Computed values

Calculations on the (100) surface of SnSi2Ge3 (space group I-4m2) (8.1 Å film, hydrogen-capped) with SevenNet-0 (machine-learned potential) yield a surface energy γ relative to the bulk crystal and gas-phase H2 of 0.123 J/m². Calculations on the (11-20) surface plane of rhombohedral ordered PbSe0.8Te0.2 (space group R-3m) (6.5 Å thick) with PET-OMat-S (machine-learned potential) yield a surface energy σ of 0.45 J/m². Calculations on a (110)-oriented film of ZnS (~10 Å thick, outermost S replaced by Te) with HSEsol yield an IP of 5.14 eV. Calculations on neutral V(C) (next to 2 Hf and 4 Zr) in orthorhombic ordered Hf0.5Zr0.5C (space group Pmmn) (32-atom simulation cell, with respect to the elemental phases) with LDA yield an E_f of 1.27 eV. With GGA-PBE, we obtain for the (110) surface of zinc-blende ScN (space group F-43m) (8.6 Å film) (remark: doubtful: it includes the strain energy of another functional's geometry) a surface energy σ of 1.54 J/m². With r²SCAN, we obtain for neutral V(Pb) (site 1 of 2) in trigonal PbGeC2 (space group P3m1) (32 atoms/cell) (remark: doubtful: the moment doesn't fit the electron count, so bands are partly filled on this k-mesh) a cell spin magnetic moment of 2.938 μ_B and a largest on-site spin moment of 0.486 μ_B. With PBE+D3(BJ), we obtain for a freestanding sheet of rhombohedral ordered GaSe0.5S0.5 (space group R3m) (layer number N = 1) a ΔH_f of -0.59 eV per atom. Calculations on Ca(Y) (site 1 of 2) in trigonal InScYN3 (space group P3m1) (1/6 substitution) with r²SCAN yield a calculated largest spacing between adjacent energy levels near the Fermi level of 1.381 eV and a calculated energy gap between occupied and unoccupied states of 0.000 eV. Calculations on Ga(Zn) in cubic ZnMn (space group Pm-3m) (6.25% Ga-doped) with GGA-PBEsol yield an average DOS within approximately ±0.4 eV of the Fermi level of 0.597 states/eV per atom, a spin polarization ratio near the Fermi energy of -41.69 %, a cell spin magnetic moment of 43.86 μ_B and a largest on-site spin moment of 2.749 μ_B. With GGA-PBEsol, we obtain for MoSi2-type FeAl2 (space group I4/mmm) an a of 2.984 Å, a unit cell dimension c of 8.465 Å, a D_calc of 4.837 g/cc, a mean nearest-neighbour distance of 2.477 Å and a minimum distance between any two atoms of 2.477 Å. In experiments on FeAl2 (I4/mmm), a = 3.031, c = 8.496 Å (powder XRD). With MACE-MPA-0 (machine-learned potential), we obtain for rhombohedral ordered Sn2SbBr0.75Cl0.25 (space group R-3m) a ΔH_f of -0.29 eV per atom. Calculations on ilmenite TiMgO3 with LDA (remark: doubtful: it includes the strain energy of another functional's geometry) yield a ΔH_f of -3.24 eV per atom. As measured, TiMgO3 (R-3) has a formation enthalpy of -1572.6 kJ/mol (298.15 K, solution calorimetry). Calculations on Cu2InAlO4 (space group C2/m) with SevenNet-0 (machine-learned potential) yield a bulk modulus B of 140 GPa. Calculations on chalcopyrite GaCuSe2 with PET-OMat-S (machine-learned potential) yield an atomic volume of 22.6 Å³/atom. When it is measured, the volume is 21.76 Å³/atom (293 K, diffraction). Calculations on a neutral Ga vacancy (site 1 of 3) in InGa6AlN8 (space group P-42m) (32-atom cell, from the pure elements) with GGA-PBEsol (remark: doubtful: it includes the strain energy of another functional's geometry) yield an E_f of 7.53 eV. With LDA, we obtain for ZrNi4As2 (space group P42/mnm) an average DOS within approximately ±0.4 eV of the Fermi level of 0.730 states/eV per atom. With GGA-PBEsol, we obtain for Bi(Se) in hexagonal CdSe (1/18 substitution) (remark: doubtful: the moment doesn't fit the electron count, so bands are partly filled on this k-mesh) a cell spin magnetic moment of 0.752 μ_B and a largest on-site spin moment of 0.185 μ_B. Calculations on β-AlLuB4 with r²SCAN (remark: doubtful) yield an average DOS within approximately ±0.4 eV of the Fermi level of 0.112 states/eV per atom. Calculations on a neutral Sb-on-P antisite in AlInGaPSb2 (space group P21) (24-atom cell, from the pure elements) with LDA (remark: doubtful: it includes the strain energy of another functional's geometry) yield an E_f of 0.30 eV. With GGA-PBE, we obtain for the (010) surface plane of orthorhombic Pd2Ir (space group Cmmm) (17.4 Å thick) a surface energy σ of 2.44 J/m². Calculations on a freestanding sheet of monoclinic ordered Cd0.5Zn0.5Br2 (space group C2/m) (2 layers thick) with HSE06@PBE yield a calculated energy gap of 4.21 eV. Calculations on the (110) surface of rock-salt TaC (space group Fm-3m) (7.8 Å film) with r²SCAN yield a WF of 3.91 eV. When TaC (Fm-3m) is measured, the work function is 3.8 eV. Calculations on a sheet of WS2 (space group P63/mmc) (4 layers) with LDA yield an IP of 5.31 eV. Experimentally, WS2 (R3m) has an ionisation energy of 5.74 eV (film, 1 layer). Calculations on Zr(Nb) in trigonal WNbS3Se (space group P3m1) (1/4 substitution) with PBE+D3(BJ) yield an average DOS within approximately ±0.4 eV of the Fermi level of 0.367 states/eV per atom. With GGA-PBEsol, we obtain for monoclinic ordered Sc0.8In0.2N (space group C2/m) a minimum distance between any two atoms of 2.186 Å. Calculations on neutral Al(In) in rhombohedral ordered In0.5Al0.5As0.5Sb0.5 (space group R3m) (28 atoms/cell) with GGA-PBEsol yield a calculated energy gap between occupied and unoccupied states of 0.031 eV. With GGA-PBE, we obtain for tetragonal ReCaSrBaS6 (space group I-4) (remark: doubtful: the average over energy may be far from the value at the Fermi level itself, and can even change the other way) an average DOS within approximately ±0.4 eV of the Fermi level of 0.502 states/eV per atom. Calculations on the (11-20) surface plane of rhombohedral RbO3Br (space group R3m) (6.1 Å thick) with MACE-MPA-0 (machine-learned potential) yield a surface energy σ of 0.17 J/m². Calculations on the (11-20) surface plane of trigonal ordered Ga0.5Al0.5As0.5Sb0.5 (space group P3m1) (4.2 Å thick) with HSE yield a calculated E_g (direct) of 2.285 eV. With r²SCAN, we obtain for the (110) surface of Ti2SiGe (space group P2/m) (6.8 Å film) a WF of 4.31 eV. Calculations on GaAlNAs (space group P3m1) with GGA-PBEsol yield an average DOS within approximately ±0.2 eV of the Fermi level of 0.150 states/eV per atom. Calculations on a neutral Zr-on-Hf antisite in HfZr3N4 (space group R-3m) (32-atom cell, from the pure elements) with PET-OMat-S (machine-learned potential) yield an E_f of 0.02 eV.